1. CaPbSn₂O₆ (Pmm2), at 2.5 GPa: HSE06@PBE calculated lowest direct band-gap energy E_dir 3.729 eV
2. SiGeN₂F₂ (Cmmm), at 1.5 GPa: HSE06@PBE calculated lowest direct band-gap energy E_dir 3.176 eV
3. HfZrSe₄, 2D sheet, uniaxial ε = +1.5% along the shortest lattice translation: LDA calculated lowest direct band-gap energy E_dir 0.349 eV
4. BaSrHfTiO₆ (Pmmm), -1% (100) biaxial strain: PBE calculated lowest direct band-gap energy E_dir 2.507 eV
5. InAl₂As₃ (Imm2): HSE06@PBE calculated lowest direct band-gap energy E_dir 1.568 eV
6. BST 50/50 (BaSrTi₂O₆) (R3m), +1.5% (0001) biaxial strain: PBE calculated lowest direct band-gap energy E_dir 2.251 eV [experiment: BaSrTi2O6 (alloy, Pm-3m): smallest direct gap 3.96 eV (film, optical transmittance)]
7. Ag₂MgC₂O₆ (R-3): HSE06 calculated lowest direct band-gap energy E_dir 3.532 eV
8. zirconium(IV) oxide (ZrO₂) (I4₁/amd), constrained to the TiO₂ lattice: rev-vdW-DF2 calculated lowest direct band-gap energy E_dir 4.010 eV [experiment: unstrained ZrO2 (monoclinic, P21/c): smallest direct gap 5.3 eV (electron energy loss spectroscopy)]
9. Ge₄SSe₂Te (Pm), uniaxially strained by +1.2% along [100]: PBE0@PBE calculated lowest direct band-gap energy E_dir 1.814 eV
10. stishovite (silicon(IV) oxide) (P4₂/mnm): HSE06 calculated lowest direct band-gap energy E_dir 7.500 eV [experiment: optical gap 8.75 eV (single crystal, 290 K, optical absorption threshold)]
11. HfSn₂SiO₈ (Pmmm), +2% (001) biaxial strain: r2SCAN calculated lowest direct band-gap energy E_dir 2.058 eV
12. BiSbAs₂O₁₀ (P-1), +1% (100) biaxial strain: WC calculated lowest direct band-gap energy E_dir 0.919 eV
13. barium lead oxide (BaPbO₃) (Imma): HSE06@PBE calculated lowest direct band-gap energy E_dir 0.504 eV
14. InAlO₃ (R32), uniaxially strained by +1.5% along [0001]: HSE06@PBE calculated lowest direct band-gap energy E_dir 4.471 eV
15. anatase hafnium(IV) oxide, at 9 GPa: HSE06@PBE calculated lowest direct band-gap energy E_dir 6.602 eV [experiment: HfO2 (monoclinic, P21/c) at ambient pressure: smallest direct gap 5.61 eV (powder, 300 K, diffuse reflectance)]
16. elpasolite caesium lithium yttrium chloride (Fm-3m), +1% (110) biaxial strain: PBEsol calculated lowest direct band-gap energy E_dir 4.834 eV [experiment: unstrained Cs2LiYCl6 (Fm-3m): band gap 7.5 eV (estimate from optical spectroscopy)]